- AlB₃N₄ (No. 44), at a pressure of 2 GPa: PBE+D3(BJ) volume 9.4 Å³ per atom
- Ba₃ICl₅, two-dimensional crystal: RPBE (remark: doubtful) mean electron mass 1.18 electron masses
- Si5Ge4Sn (R3m): PET-OMAD-S (machine-learned potential) (remark: without LO-TO splitting) top optical phonon 475 cm⁻¹
- GeS (R3m), -3% biaxial strain in the (0001) plane: PBEsol volume 18.6 Å³ per atom [lab value: unstrained GeS (Pnma): volume 20.48 Å³/atom (diffraction)]